compound & space group & method & remark & V/N [Å³/atom] & measured \\
\hline
monoclinic CrCl3 & - & vdW-DF2 & - & 24 & CrCl3 (P3212): volume = 22.60 Å³/atom (diffraction) \\
Al2 Ni1 Y1 & Cmcm, #63 & vdW-DF3-opt2 & - & 18 & - \\
chalcopyrite MnGeP2 & - & r2SCAN0 & - & 21 & - \\
F6 Li2 Zr1 & P-31m, #162 & optB88-vdW & - & 11 & volume = 11.12 Å³/atom (diffraction) \\
Zn2P2S6 & C2/m & r2SCAN+D4 & - & 20 & - \\
antifluorite K2Se & Fm-3m, #225 & revPBE & - & 41 & volume = 37.69 Å³/atom (diffraction) \\
AlB2-type TaB2 & P6/mmm, #191 & BLYP & - & 10 & volume = 8.90 Å³/atom (diffraction) \\
O4 Pb3 & P42/mbc, #135 & PBE0 & - & 19 & volume = 18.20 Å³/atom (293 K, diffraction) \\
fluorite-type CoSi2 & Fm-3m & revPBE+D3 & - & 12 & volume = 12.87 Å³/atom (diffraction) \\
klockmannite CuSe & P63/mmc & r2SCAN0 & - & 20 & volume = 19.31 Å³/atom (diffraction) \\
zinc-blende GaAs & F-43m & r2SCAN+rVV10 & - & 22 & volume = 22.59 Å³/atom (diffraction) \\
Hg1 O4 S1 & Pmn21, #31 & RPBE & it relaxed far from the starting structure & 18 & volume = 12.65 Å³/atom (diffraction) \\
double perovskite Ba2CoWO6 & - & r2SCAN0 & - & 13 & volume = 13.30 Å³/atom (diffraction) \\
D022 TaAl3 & - & PET-OMATPES (a learned potential that was trained on r2SCAN), at its own relaxed structure and not DFT's & - & 16 & volume = 15.75 Å³/atom (293 K, diffraction) \\
Cs1 O8 Te3 Y1 & R-3, #148 & r2SCAN+rVV10 & - & 17 & volume = 17.48 Å³/atom (298 K, diffraction) \\
Ag1 Al1 Te2 & I-42d, #122 & HSE06+D3 & - & 29 & volume = 29.31 Å³/atom (diffraction) \\